Computed values

With revPBE, we obtain for BiFeO3 in R3m a D(E) averaged from about 0.2 eV below to about 0.2 eV above EF of 0.523 states/eV per atom, a spin polarization P close to the Fermi level of -57.06 % and a maximum spin magnetic moment on a single atom of 2.712 μ_B. In the lab, BiFeO3 (R3c) shows an ordered moment of 3.9 μB (for Fe, give or take 0.2, including the spin that spreads onto neighbouring oxygen, at 5 K, by inelastic neutron scattering, on a single crystal).

With optB88-vdW, we obtain for rock salt hafnium(IV) carbide in #225 a D(E) averaged from about 0.2 eV below to about 0.2 eV above EF of 0.139 states/eV per atom, a G_VRH of 187.3 GPa, a Young's modulus E in the Hill approximation of 447.2 GPa, a single-crystal elastic constant C11 of 522.6 GPa, a single-crystal elastic constant C12 of 103.9 GPa and a single-crystal elastic constant C44 of 173.9 GPa. Experiment gives it a shear modulus of 193 GPa (polycrystal, 298 K, C/Hf 0.967, adjusted to zero porosity), a Young's modulus of 424 GPa (rock salt), a C11 of 500 GPa (B1 NaCl, 298 K), a C12 of 114 GPa (B1 NaCl, 298 K) and a C44 of 180 GPa.

Calculations on V4C2AsCl in P-6m2 (on the lattice of Co4C2AsCl) with LAK yield a D(E) averaged from about 0.2 eV below to about 0.2 eV above EF of 0.679 states/eV per atom.

Calculations on WVS4 in #187 with LDA yield a D(E) averaged from about 0.2 eV below to about 0.2 eV above EF of 0.490 states/eV per atom and a maximum spin magnetic moment on a single atom of 0.000 μ_B.

Calculations on CrB-type vanadium monoboride (+1.5% biaxial strain in the (001) plane, other dimensions held) with SCAN yield a D(E) averaged from about 0.2 eV below to about 0.2 eV above EF of 0.298 states/eV per atom and a mean Fermi velocity ⟨vF⟩ of 3.922 10⁵ m/s.

With optB86b-vdW+U, we obtain for chromic arsenate in #82 a D(E) averaged from about 0.2 eV below to about 0.2 eV above EF of 0.615 states/eV per atom, a spin polarization P close to the Fermi level of 100 % and a maximum spin magnetic moment on a single atom of 3.029 μ_B.

Calculations on 4H-Cu in P63/mmc with PBEsol yield a D(E) averaged from about 0.2 eV below to about 0.2 eV above EF of 0.311 states/eV per atom.

With PBE, we obtain for MnFeNi2 in #12 (+2% uniaxial strain along [100]) (remark: not the ground state) a D(E) averaged from about 0.2 eV below to about 0.2 eV above EF of 1.486 states/eV per atom, a mean Fermi velocity ⟨vF⟩ of 2.234 10⁵ m/s, a spin polarization P close to the Fermi level of 3.66 %, a maximum spin magnetic moment on a single atom of 2.155 μ_B, a total energy per atom referenced to zero strain of 3.719 meV atom⁻¹ and a σ (uniaxial, tension positive) of 5.474 GPa.

Calculations on C15 TaCo2 in #227 with PBE yield a D(E) averaged from about 0.2 eV below to about 0.2 eV above EF of 1.422 states/eV per atom, a spin polarization P close to the Fermi level of -20.34 % and a maximum spin magnetic moment on a single atom of 0.337 μ_B.

Calculations on NbTa5IrPt in #25 (+2% biaxial strain in the (100) plane, other dimensions held) with PBE yield a D(E) averaged from about 0.2 eV below to about 0.2 eV above EF of 0.759 states/eV per atom, a total energy per atom referenced to zero strain of 23.01 meV atom⁻¹ and an average in-plane stress (tensile positive) of 10.27 GPa.

Calculations on AgAl in #187 (-1% biaxial strain in the (0001) plane) with PBEsol yield a D(E) averaged from about 0.2 eV below to about 0.2 eV above EF of 0.233 states/eV per atom, a mean Fermi velocity ⟨vF⟩ of 9.944 10⁵ m/s, a total energy per atom referenced to zero strain of 1.876 meV atom⁻¹ and an average in-plane stress (tensile positive) of -1.835 GPa.

With PBE+D3(BJ), we obtain for WVS3Se in P3m1 a D(E) averaged from about 0.2 eV below to about 0.2 eV above EF of 0.342 states/eV per atom, a spin polarization P close to the Fermi level of -45.27 % and a maximum spin magnetic moment on a single atom of 0.684 μ_B.

With LDA, we obtain for AuBiS2 in #156 a D(E) averaged from about 0.2 eV below to about 0.2 eV above EF of 0.258 states/eV per atom and a mean Fermi velocity ⟨vF⟩ of 5.023 10⁵ m/s.

Calculations on SnGeSc2Te5 in #160 with rev-vdW-DF2 yield a D(E) averaged from about 0.2 eV below to about 0.2 eV above EF of 0.222 states/eV per atom.

With r2SCAN, we obtain for MoNbRu2 in P4/mmm a D(E) averaged from about 0.2 eV below to about 0.2 eV above EF of 1.094 states/eV per atom and a mean Fermi velocity ⟨vF⟩ of 5.290 10⁵ m/s.

Calculations on MnNi6Al in #123 with revPBE yield a D(E) averaged from about 0.2 eV below to about 0.2 eV above EF of 0.849 states/eV per atom, a spin polarization P close to the Fermi level of -26.21 % and a maximum spin magnetic moment on a single atom of 3.204 μ_B.

With LDA (VWN), we obtain for ZrV2W3 in Cmmm (on the lattice of TaV2W3) a D(E) averaged from about 0.2 eV below to about 0.2 eV above EF of 0.862 states/eV per atom.

Calculations on Ta2WGe6 in #21 (-1.5% uniaxial strain along [100]) with rSCAN yield a D(E) averaged from about 0.2 eV below to about 0.2 eV above EF of 0.275 states/eV per atom.

Calculations on Hg2AsCl in P3m1 with LAK yield a D(E) averaged from about 0.2 eV below to about 0.2 eV above EF of 0.160 states/eV per atom.

Calculations on Sr2NbTiO6 in #123 (+6.75% shear strain between [110] and [001]) with LDA yield a D(E) averaged from about 0.2 eV below to about 0.2 eV above EF of 0.182 states/eV per atom, a total energy per atom referenced to zero strain of 15.34 meV atom⁻¹ and a shear stress τ of 6.053 GPa.

Calculations on a 2D sheet of tantalum carbosulfide with LDA (VWN) yield a D(E) averaged from about 0.2 eV below to about 0.2 eV above EF of 0.279 states/eV per atom.

Calculations on TiTa3Nb2C3 in #8 (+1% biaxial strain in the (001) plane) with r2SCAN yield a D(E) averaged from about 0.2 eV below to about 0.2 eV above EF of 0.426 states/eV per atom, a total energy per atom referenced to zero strain of 4.058 meV atom⁻¹ and an average in-plane stress (tensile positive) of 4.468 GPa.

With WC, we obtain for BVSi2 in #160 a D(E) averaged from about 0.2 eV below to about 0.2 eV above EF of 0.448 states/eV per atom and a mean Fermi velocity ⟨vF⟩ of 4.636 10⁵ m/s.

With r2SCAN, we obtain for Ti2PtPdSi4 in #6 (+2% uniaxial strain along [010], other dimensions held) a D(E) averaged from about 0.2 eV below to about 0.2 eV above EF of 0.387 states/eV per atom, a total energy per atom referenced to zero strain of 3.407 meV atom⁻¹ and a σ (uniaxial, tension positive) of 3.857 GPa.

Calculations on Mo2RhNiAl4 in #166 (at 4 GPa) with revPBE yield a D(E) averaged from about 0.2 eV below to about 0.2 eV above EF of 1.099 states/eV per atom.

Calculations on Al2Cu in #139 (+2% uniaxial strain along [100]) with PBE yield a D(E) averaged from about 0.2 eV below to about 0.2 eV above EF of 0.373 states/eV per atom and a σ (uniaxial, tension positive) of 2.566 GPa.

With PBE, we obtain for Zr2Ag in I4/mmm (+1% uniaxial strain along [100]) a D(E) averaged from about 0.2 eV below to about 0.2 eV above EF of 0.608 states/eV per atom, a mean Fermi velocity ⟨vF⟩ of 4.060 10⁵ m/s, a total energy per atom referenced to zero strain of 0.441 meV atom⁻¹ and a σ (uniaxial, tension positive) of 0.853 GPa.

With optB88-vdW, we obtain for zinc germanium dinitride in #187 (on the lattice of ZnSiN2) a D(E) averaged from about 0.2 eV below to about 0.2 eV above EF of 0.304 states/eV per atom and a mean Fermi velocity ⟨vF⟩ of 3.778 10⁵ m/s.

With PBE, we obtain for LaAlPb in #109 a D(E) averaged from about 0.2 eV below to about 0.2 eV above EF of 0.464 states/eV per atom.

With PBEsol, we obtain for Mg3Cu5 in #21 (-2% uniaxial strain along [001]) a D(E) averaged from about 0.2 eV below to about 0.2 eV above EF of 0.305 states/eV per atom, a total energy per atom referenced to zero strain of 1.838 meV atom⁻¹ and a σ (uniaxial, tension positive) of -2.221 GPa.

With r2SCAN, we obtain for Mg4CuSe5 in I4/mmm (+1.5% biaxial strain in the (001) plane) a D(E) averaged from about 0.2 eV below to about 0.2 eV above EF of 0.321 states/eV per atom.

Calculations on Hf4Nb in #164 (at 0.5 GPa) with LDA yield a D(E) averaged from about 0.2 eV below to about 0.2 eV above EF of 0.916 states/eV per atom.